First-principles data

When monoclinic copper indium gallium oxide Cu$_2$InGaO$_4$ [C2/m, No. 12] ([001] axis strained by +2%, remaining dimensions unchanged) is calculated with r²SCANh+D4, the computed band gap is 1.53 eV.
We ran revTPSS on tetragonal CaRuO$_3$ (calcium ruthenium trioxide) [I4/mcm, No. 140] and found that its computed band gap is 0.00 eV. When CaRuO3 (Pnma) is measured, the band gap is 0 eV (a metal, no gap).
When BaSrHf2O6 [P4/mmm] (at 4.5 GPa) is calculated with hybrid DFT (HSE06) (remark: doubtful: the pseudopotential, basis or grid may have caused an error), the computed band gap is 4.91 eV.
We ran hybrid DFT (HSE06) on a sheet of SnGeSe2 (remark: doubtful: the k-points may have missed a band edge, or a crossing of bands) and found that its computed band gap is 1.32 eV.
We ran DFT (LDA) on monoclinic MoS$_2$Te$_6$W$_3$ [Pm, No. 6] (under 2 GPa pressure) and found that its computed band gap is 0.00 eV.
When a two-dimensional (2D) nanosheet of Al$_2$SeTe is calculated with DFT (LDA), the computed band gap is 1.85 eV.
We ran DFT-PBE on orthorhombic HfO$_8$SiZr$_2$ [C222, No. 21] (using the HfZr$_2$TiO$_8$ cell parameters) and found that its computed band gap is 3.44 eV.
We ran PBE0@PBE on monoclinic CaHMgN [C2, No. 5] and found that its computed band gap is 4.28 eV.
When trigonal LuF$_3$ (lutetium fluoride) [P$\bar{3}$m1, No. 164] (uniaxial strain ∥ [0001]: -1.2%) is calculated with AM05, the computed band gap is 6.89 eV.
When BiOBr [Pnma] is calculated with r²SCAN+D4, the computed band gap is 3.13 eV. As measured, BiOBr (matlockite, P4/nmm) has a band gap of 2.7 eV (indirect, approximate value).
When cubic tungsten trioxide is calculated with r²SCAN+SOC, the computed band gap is 0.75 eV. In experiments on WO3 (phase not stated), the band gap is 2.7 eV (indirect, approximate).
We ran r²SCAN+rVV10 on 1T-hafnium diselenide and found that its computed band gap is 0.79 eV. In the lab, it shows a band gap of 1.13 eV (CdI2 type, indirect, optical absorption).
We ran GFN1-xTB (tight binding) on trigonal C$_3$Si [P3m1, No. 156] (strained +3.6% in shear between [0001] and [1$\bar{1}$00]) and found that its computed band gap is 1.67 eV.
We ran DFT-PBEsol on rhombohedral scandium aluminum indium oxide ScAlIn$_2$O$_6$ [R3, No. 146] (uniaxial strain ∥ [0001]: -4.5%) and found that its computed band gap is 2.54 eV.
When orthorhombic tantalum niobium nitride Ta$_3$Nb$_5$N$_8$ [Imm2, No. 44] (uniaxial strain ∥ [001]: -2.4%) is calculated with LAK, the computed band gap is 0.00 eV.
When orthorhombic hafnium titanium germanide HfTiGe$_2$ [Pmmn, No. 59] is calculated with DFT-PBE, the computed band gap is 0.00 eV.
We ran AM05+U on antiferrodistortive strontium titanate (-2% equibiaxial strain in (001)) and found that its computed band gap is 2.43 eV. In experiments on unstrained SrTiO3 (perovskite, I4/mcm), the band gap is 3.22 eV (single crystal, 8 K, photoluminescence).
When rhombohedral calcium zinc oxide CaZnO$_2$ [R$\bar{3}$m, No. 166] (under 12 GPa pressure) is calculated with HSEsol, the computed band gap is 4.99 eV.
We ran HSE06@PBE on monoclinic magnesium zinc oxide MgZnO$_2$ [Pc, No. 7] and found that its computed band gap is 3.72 eV. Experimentally, Mg0.5Zn0.5O (alloy) has a band gap of 4.5 eV (film, metastable solid solution).
We ran DFT (r2SCAN) on monoclinic Fe-Co-Pt-Ni compound Fe$_4$CoPt$_2$Ni [Cm, No. 8] and found that its computed band gap is 0.00 eV.
We ran hybrid DFT (HSE06) on tetragonal GeHfO$_8$Si$_2$ [I$\bar{4}$m2, No. 119] and found that its computed band gap is 3.29 eV.
We ran DFT-PBE on orthorhombic Al$_5$NP$_4$ [Imm2, No. 44] (uniaxial strain ∥ [010]: +1.6%) and found that its computed band gap is 0.57 eV.
When orthorhombic SrZrO$_3$ (strontium zirconate) [Amm2, No. 38] is calculated with MS2, the computed band gap is 3.72 eV.
When monoclinic CuGaSSe [Cc, No. 9] (-2.4% equibiaxial strain in (100)) is calculated with DFT-PBE, the computed band gap is 0.43 eV. Experiment gives unstrained CuGaSSe (I-42d) a band gap of 2.08 eV (experimental value quoted from Samanta).